DFT results

Formula; Space group; Case; Functional; Result; experimental value
TiTaO4; F222; -; r2SCAN+U; V/N 12.6 Å^3/atom; -
V6HfLi2N9; P6_3/mcm; -; r²SCAN; "shear modulus μ 188 GPa; elastic modulus 458 GPa"; -
Tl3AsS3; P2_13; temperature: 300; r2SCAN+rVV10; "lattice thermal conductivity along the most conductive direction at 300 K (BTE, r2SCAN) 0.40 W m-1 K-1; isotopically pure average lattice thermal conductivity at 300 K (r2SCAN, BTE) 0.40 W m-1 K-1; r2SCAN BTE 4ph share of heat-carrying phonon scattering at T = 300 K 17.5 %; r2SCAN BTE mean free path Λ50 at 50% thermal conductivity accumulation at 300 K 7.3 nm; phononic thermal conductivity κph parallel to the crystallographic a axis at 300 K from the BTE at the r2SCAN level 0.40 W m-1 K-1; phonon thermal conductivity along b at 300 K from r²SCAN Boltzmann transport calculations 0.40 W m-1 K-1"; -
Bi2FeGaO6; R3; -; r2SCAN+U; "calculated minimum vertical gap between the valence and conduction bands 2.59 eV; calculated electronic band gap Eg with SOC included 2.46 eV"; -
MgGeTeO6; P321; temperature: 300; Boltzmann equation in PET-MAD, on a structure that the potential relaxed and DFT didn't; "κC/(κP + κC) at 300 K (phonon BTE, ML potential) 4.82 %; four-phonon scattering fraction for heat-carrying phonons at 300 K (BTE, MLIP) 1.6 %; thermal-conductivity-weighted median phonon mean free path at 300 K from the BTE with a machine-learning interatomic potential 76.3 nm; κph(300 K) along a from Boltzmann transport with a machine-learned force field 11.57 W m-1 K-1; MLIP-based phonon thermal conductivity in the b direction at 300 K from Boltzmann transport theory 11.57 W m-1 K-1; c-axis κ_lat at 300 K from Boltzmann transport with a machine-learned force field 14.46 W m-1 K-1"; -
CuAl2-type chromium diantimonide; I4/mcm; spin-unpolarized; r²SCAN; V/N 19.2 Å^3/atom; CrSb2 (Pnnm): volume = 22.59 Å³/atom (diffraction)
GaZnCuAgS4; I-4; -; r2SCAN+rVV10; V/N 19.6 Å^3/atom; -
Zn2SnS2Cl4; P-4m2; gap: HSE06, wavelength: 299, thickness: 500; r2SCAN+rVV10 with independent particles and HSE06's gap; "polarization-dependent absorption edge shift 1.02 eV; absorption coefficient at 299 nm 3.22 per μm; theoretical maximum solar cell efficiency for a film 500 nm thick 4.0 %; ion-clamped dielectric constant within the independent-particle approximation (IPA) 3.97; Vd 18.6"; -
MnNi2S3; P6_3/mmc; gap: G0W0, wavelength: 193, period: 100, width: 30, height: 150; Meep, on r2SCAN with the gap of VASP's G0W0 from r2SCAN; "WGP extinction ratio at 193 nm 34.3 dB; optical transmission through the wire-grid polarizer (WGP) at 193 nm 25 %"; -
Mg3Bi2Sb2; R-3m; -; optB86b-vdW; formation energy -0.14 eV atom⁻¹; -
ZrInSe2S; P-3m1; -; G0W0 from r2SCAN; "electron energy at the onset of rapid impact ionization from G0W0 5.4 eV; onset energy of fast impact ionization for holes (G0W0) 3.7 eV; one-shot GW lifetime of electrons 15 eV above the bottom of the conduction band 0.53 fs; calculated G0W0 band gap used for the impact ionization rates 1.36 eV"; -
Ru4Co2V2Ta3TiCaSb7; R3m; -; r²SCAN; "phononic thermal conductivity κph parallel to the crystallographic a axis at 300 K from the BTE at the r2SCAN level 8.87 W m-1 K-1; phonon thermal conductivity along b at 300 K from r²SCAN Boltzmann transport calculations 8.87 W m-1 K-1; lattice thermal conductivity along the c axis at 300 K (BTE, r2SCAN) 2.60 W m-1 K-1; r2SCAN BTE mean free path Λ50 at 50% thermal conductivity accumulation at 300 K 47.8 nm; isotopically pure average lattice thermal conductivity at 300 K (r2SCAN, BTE) 6.84 W m-1 K-1; r2SCAN BTE 4ph share of heat-carrying phonon scattering at T = 300 K 3.3 %"; -
ordered ZrTe0.25S2.75; Pm; carriers: holes; HSE06 with spin-orbit coupling where it matters, averaged at 300 K, over all directions; average hole effective mass (HSE06) 0.53 m_e; -
KTiAs; P4/nmm; -; r2SCAN+rVV10, from the Fermi surface; mean plasma frequency 0.90 eV; -
GaZn2CuS4; I-4; -; r²SCAN; V/N 19.1 Å^3/atom; GaZn2CuS4 (I-42m): volume = 19.03 Å³/atom (299 K, diffraction)
Al7Ba4Ge16; P-43n; -; r²SCAN; magnetic moment per atom 0.00 Bohr magnetons per atom; -